First-principles data

According to DFT-r2SCAN, Ta substituting for Nb in NbRu2Pt [P4/mmm] (1 in 8) has a unit-cell edge length a of 3.919 Å, a c lattice constant of 3.846 Å, a doped-site bond distance d_avg, averaged over the 12 nearest neighbours of 2.752 Å and a volumetric strain based on volume per atom of -0.010 %. At the DFT-r2SCAN level, Rh2Ga2Ge [C2/m] shows a unit-cell edge length a of 7.164 Å, a cell length b of 4.138 Å, a c lattice constant of 5.242 Å, a mass density of 8.931 g/cm³, an average nearest-neighbor distance ⟨d_NN⟩ of 2.516 Å and an avg. distance from Ga to its 11 NNs of 2.789 Å. At the DFT-PBEsol level, full-Heusler MnFe2Si shows a unit-cell edge length a of 5.520 Å, a mass density of 7.691 g/cm³, an average nearest-neighbor distance ⟨d_NN⟩ of 2.390 Å and an avg. distance from Fe to its 8 NNs of 2.390 Å. As measured, it has a = 5.685 Å (polycrystal, 295 K, X-ray diffraction). At the DFT-r2SCAN level, S substituting for F (2-fold site) in YCoF5 [C2/c] (1 in 20) shows a unit-cell edge length a of 9.103 Å, a cell length b of 6.659 Å, a c lattice constant of 7.459 Å, a doped-site bond distance d_avg, averaged over the 2 nearest neighbours of 2.348 Å and a volumetric strain based on volume per atom of 1.416 %. According to DFT-r2SCAN, a Te dopant on a S site (site 1 of 2) in Cu2CdSiS3Se [Cm] (sublattice concentration 1/12) has a unit-cell edge length a of 7.888 Å, a cell length b of 7.863 Å, a c lattice constant of 6.557 Å, a doped-site bond distance d_avg, averaged over the 4 nearest neighbours of 2.579 Å and a volumetric strain based on volume per atom of 2.536 %. According to DFT-r2SCAN, a Sn dopant on a Ge site in CaPtGe [P31m] (sublattice concentration 1/9) has a unit-cell edge length a of 7.105 Å, a c lattice constant of 4.070 Å, a doped-site bond distance d_avg, averaged over the 4 nearest neighbours of 2.781 Å and a volumetric strain based on volume per atom of 1.512 %. At the DFT-r2SCAN level, a Sn dopant on a Pb site (7-fold site) in ordered PbS0.5Te0.5 [R3m] (sublattice concentration 1/14) shows a unit-cell edge length a of 4.304 Å, a c lattice constant of 24.04 Å, a doped-site bond distance d_avg, averaged over the 7 nearest neighbours of 3.369 Å and a volumetric strain based on volume per atom of 0.104 %. At the rVV10 level, SnGe6Se3Te4 [Cm] shows a unit-cell edge length a of 7.285 Å, a cell length b of 4.201 Å and a c lattice constant of 25.62 Å. At the DFT-r2SCAN level, Ga7PAs2Sb4 [Imm2] shows a unit-cell edge length a of 4.180 Å, a cell length b of 4.183 Å and a c lattice constant of 41.18 Å. According to DFT-r2SCAN, a Zn dopant on a Ni site in CuAu-type NiPt (sublattice concentration 1/16) has a unit-cell edge length a of 2.716 Å, a c lattice constant of 3.575 Å, a doped-site bond distance d_avg, averaged over the 12 nearest neighbours of 2.673 Å and a volumetric strain based on volume per atom of 0.500 %. According to DFT-r2SCAN, a Mn dopant on an Ir site in La5Ir2O12 [C2/m] (sublattice concentration 1/4) has a unit-cell edge length a of 12.88 Å, a cell length b of 6.126 Å, a c lattice constant of 7.688 Å, a doped-site bond distance d_avg, averaged over the 6 nearest neighbours of 1.918 Å and a volumetric strain based on volume per atom of -0.952 %. At the DFT-PBEsol level, W2Fe3Al2 [R3m] shows a unit-cell edge length a of 4.037 Å and a c lattice constant of 19.61 Å. At the DFT-r2SCAN level, a Fe dopant on a Co site in Ba2CoPtO6 [Fm-3m] (sublattice concentration 1/4) (remark: not the ground state) shows a unit-cell edge length a of 8.020 Å, a doped-site bond distance d_avg, averaged over the 6 nearest neighbours of 2.009 Å and a volumetric strain based on volume per atom of 0.392 %. According to DFT-PBEsol, Co11Pd3 [P3m1] has a unit-cell edge length a of 2.551 Å and a c lattice constant of 28.44 Å. At the DFT-r2SCAN level, a Ta dopant on a Ti site (site 1 of 3) in Ti5Ge [C2/m] (sublattice concentration 1/30) shows a unit-cell edge length a of 3.943 Å, a cell length b of 13.03 Å, a c lattice constant of 3.851 Å, a doped-site bond distance d_avg, averaged over the 12 nearest neighbours of 2.869 Å and a volumetric strain based on volume per atom of 0.237 %. According to DFT-HSE06, ordered Cs0.4Li0.6At [C2/m] has a unit-cell edge length a of 17.27 Å, a cell length b of 4.862 Å, a c lattice constant of 11.33 Å, a mass density of 5.158 g/cm³, an average nearest-neighbor distance ⟨d_NN⟩ of 3.087 Å and a ∠(a, c) of the conventional cell of 115.2 deg. At the DFT-r2SCAN level, an O dopant on a F site in LaSF [Pnma] (sublattice concentration 1/8) shows a unit-cell edge length a of 6.836 Å, a cell length b of 4.239 Å, a c lattice constant of 9.388 Å, a doped-site bond distance d_avg, averaged over the 3 nearest neighbours of 2.358 Å and a volumetric strain based on volume per atom of 0.200 %. At the DFT-r2SCAN level, HgSnSe [P3m1] shows a unit-cell edge length a of 4.272 Å and a c lattice constant of 5.521 Å. At the DFT-r2SCAN level, a Sb dopant on a S site (site 1 of 2) in CsCoS2 [Immm] (sublattice concentration 1/16) shows a unit-cell edge length a of 5.400 Å, a cell length b of 7.204 Å, a c lattice constant of 12.17 Å, a doped-site bond distance d_avg, averaged over the 2 nearest neighbours of 2.438 Å and a volumetric strain based on volume per atom of 0.398 %. According to DFT-r2SCAN, Na substituting for Hf in Co2HfSi2 [I4/mmm] (1 in 5) has a unit-cell edge length a of 3.723 Å, a c lattice constant of 9.542 Å, a doped-site bond distance d_avg, averaged over the 16 nearest neighbours of 2.962 Å and a volumetric strain based on volume per atom of 1.188 %. According to rVV10, beta-PbO has a unit-cell edge length a of 5.918 Å, a cell length b of 5.565 Å and a c lattice constant of 4.852 Å. In experiments on it, a = 5.891, b = 5.489, c = 4.775 Å (diffraction, on the paper's own axes). At the DFT-r2SCAN level, a Na dopant on an In site in Ti2InN [P63/mmc] (sublattice concentration 1/8) shows a unit-cell edge length a of 3.079 Å, a c lattice constant of 14.07 Å, a doped-site bond distance d_avg, averaged over the 12 nearest neighbours of 3.057 Å and a volumetric strain based on volume per atom of 0.883 %. At the DFT-PBEsol level, UN [Fm-3m] shows a unit-cell edge length a of 4.811 Å, a mass density of 15.03 g/cm³, an average nearest-neighbor distance ⟨d_NN⟩ of 2.406 Å and an avg. distance from U to its 6 NNs of 2.406 Å. Experiment gives it a = 4.889 Å (polycrystal, 92.2% dense, X-ray diffraction) and a density of 14.32 g/cm³ (cubic). According to DFT-HSE06, an O dopant on a S site (site 1 of 2) in MgCu2SiS3Se [Cm] (sublattice concentration 1/15) has a unit-cell edge length a of 5.439 Å, a cell length b of 5.442 Å, a c lattice constant of 6.550 Å, a doped-site bond distance d_avg, averaged over the 4 nearest neighbours of 2.434 Å and a volumetric strain based on volume per atom of -0.073 %.